orthorhombic TiGeSi (space group F222, no. 22), +1% (001) biaxial strain, out-of-plane dimension fixed
functional: PBEsol
D(E) averaged from about 0.2 eV below to about 0.2 eV above EF: 0.359 states/eV per atom
strain-induced change in total energy: 2.489 meV per atom
mean in-plane stress (negative in compression): 2.976 GPa

cubic Li2CuSn (space group F-43m, no. 216)
functional: PBEsol
atomic volume: 15.0 A^3/atom
expt.: volume 15.49 Å³/atom (diffraction)

orthorhombic Ru3Co (space group Imm2, no. 44)
functional: SCAN
net magnetization: 0.30 Bohr magnetons per atom

S (space group P3221)
functional: PBE
remark: without LO-TO splitting
top zone-centre optical mode: 486 cm^-1
expt.: S (orthorhombic (rhombic), Fddd): highest zone-centre phonon 477 cm⁻¹ (100 K, Raman-active Ag internal mode, Raman scattering)

orthorhombic BaSnTi2O6 (space group Amm2, no. 38)
functional: PBEsol
frequency of the lowest Γ-point optical mode (negative values denote imaginary frequencies): -31.57 cm^-1
ε∞ (isotropic average): 6.604
orientationally averaged refractive index in the long-wavelength limit: 2.570

PbSn3O4, nanosheet, ε = +2.4% along the shortest lattice translation, zero transverse strain
functional: PBEsol
calculated bandgap: 2.53 eV

monoclinic Ge2SnSiO8 (space group Pm, no. 6), +1% (001) biaxial strain, out-of-plane dimension fixed
functional: PET-OMat-S+D3(BJ) (machine-learned potential)
strain-induced change in total energy: 3.211 meV per atom
mean in-plane stress (negative in compression): 5.155 GPa

beta-Ge3N4 (space group P63/m)
functional: PW91
remark: doubtful: it includes the strain energy of another functional's geometry
energy relative to the Fd-3m phase: -74.10 meV per atom

cubic SrHg (space group Pm-3m, no. 221)
functional: PET-OMAD-S (machine-learned potential)
heat of formation: -0.58 eV per atom

cubic copper(I) sulfide (space group Pn-3m, no. 224)
functional: PET-OMAD-S (machine-learned potential)
elastic stiffness c11: 68.58 GPa
elastic stiffness c12: 78.18 GPa
elastic stiffness c44: -7.67 GPa

orthorhombic W2MoCrC4 (space group Pmm2, no. 25), 44% unlike-species pairs, Pmm2 ordering
functional: WC
atomic volume: 9.9 A^3/atom

trigonal HfPI (space group P3m1, no. 156)
functional: LDA
remark: without LO-TO splitting
top zone-centre optical mode: 311 cm^-1

ScCu2PS2 (space group I4/mmm), -2% uniaxial strain along [100]
functional: PET-OMAD-S (machine-learned potential)
strain-induced change in total energy: 2.150 meV per atom
axial stress under uniaxial loading (tensile positive): -1.922 GPa

hexagonal CaZrIr6Si4 (space group P6/mmm, no. 191)
functional: PBEsol
D(E) averaged from about 0.4 eV below to about 0.4 eV above EF: 0.344 states/eV per atom

pyrophanite (manganese titanate) (space group R-3, no. 148), uniaxially strained by -1% along [0001]
functional: rigid-ion Morse (force field)
atomic volume: 11.1 A^3/atom
expt.: unstrained MnTiO3 (R-3): volume 10.89 Å³/atom (diffraction)

HfS2 (space group P63/mmc)
functional: PBE+D3(BJ)
energy difference ΔE with respect to the octahedral 1T phase: 217.3 meV per atom

cubic TiMo (space group Pm-3m, no. 221)
functional: r2SCAN
crystallographic density Dx: 7.586 g/cc
⟨dNN⟩: 2.735 angstrom
lattice parameter along the a axis: 3.158 angstrom
shortest Mo nearest-neighbor distance: 2.735 angstrom

monoclinic MgZnO2 (space group Cm, no. 8), uniaxial [100] strain of +1.5%, laterally clamped
functional: PBE0@PBE
calculated bandgap: 4.27 eV
expt.: Mg0.5Zn0.5O (alloy): band gap 4.5 eV (film)

In5Ga3S8 (space group C2)
functional: PBE
harmonic average of the effective mass of holes over crystal directions: 0.359 m_0

tetragonal Cd5S2SeTe2 (space group I-4m2, no. 119)
functional: PET-OMAD-S (machine-learned potential)
arithmetic mean of the Voigt and Reuss shear moduli: 15.00 GPa
Young's modulus E in the Hill approximation: 40.87 GPa
elastic stiffness c11: 76.16 GPa
elastic stiffness c12: 30.17 GPa
elastic stiffness c13: 43.27 GPa
elastic stiffness c33: 59.13 GPa

cubic Pb2SrIrO6 (space group Fm-3m, no. 225)
functional: PBEsol
lattice parameter along the a axis: 8.429 angstrom
crystallographic density Dx: 8.763 g/cc
⟨dNN⟩: 2.157 angstrom

B20 manganese monosilicide, -0.75% equibiaxial strain in (001)
functional: PBEsol
crystallographic density Dx: 6.240 g/cc
⟨dNN⟩: 2.252 angstrom
d_min(Mn–first shell): 2.252 angstrom
first-shell Mn bond distance (max.): 2.747 angstrom
lattice strain Δd/d0 of the (001) planes: 0.441 %
expt.: unstrained MnSi (cubic, P213): density 5.9 g/cm³

HgZnTe2 (space group P-4m2), -1.5% uniaxial strain along [110]
functional: Stillinger-Weber (force field)
remark: without LO-TO splitting
top zone-centre optical mode: 262 cm^-1

rhombohedral bismuth telluride (space group R-3m, no. 166)
functional: PBE+D3(BJ)
atomic volume: 33.4 A^3/atom
expt.: volume 33.95 Å³/atom (diffraction)

hexagonal GaNbC2 (space group P63mc, no. 186), same cell size and shape as GaVC2
functional: SevenNet-l3i5 (machine-learned potential)
remark: without LO-TO splitting
top zone-centre optical mode: 789 cm^-1

rhombohedral Sc2GaAlO6 (space group R3, no. 146), under 10 GPa pressure
functional: PBE
remark: doubtful
electron band mass: 3.04 m_0

orthorhombic Mn2Fe3Co3 (space group Pmm2, no. 25)
functional: PBEsol
remark: doubtful
D(E) averaged from about 0.2 eV below to about 0.2 eV above EF: 1.233 states/eV per atom
electron spin polarization in an energy window around EF: 19.78 %
max. atomic spin moment ms: 1.474 Bohr magnetons

ZrTaCu2 (space group P4mm)
functional: PET-OMat-S (machine-learned potential)
heat of formation: 0.05 eV per atom

MgI2 (space group R-3m), +3% biaxial strain in the (0001) plane, other dimensions held
functional: PBE+D3(BJ)
strain-induced change in total energy: 10.57 meV per atom
mean in-plane stress (negative in compression): 1.629 GPa

tetragonal Sn2Ge2Se3Te (space group P4/mmm, no. 123), under 2 GPa pressure
functional: WC
atomic volume: 24.4 A^3/atom

hexagonal Mo4CP2 (space group P-62m, no. 189)
functional: PBE
crystallographic density Dx: 8.129 g/cc
⟨dNN⟩: 2.207 angstrom
lattice parameter along the a axis: 10.05 angstrom
lattice parameter c: 3.206 angstrom
avg. 1NN shell distance (Mo site): 2.130 angstrom

V3Co4NiSi4 (space group Pm)
functional: PBE
net magnetization: 0.14 Bohr magnetons per atom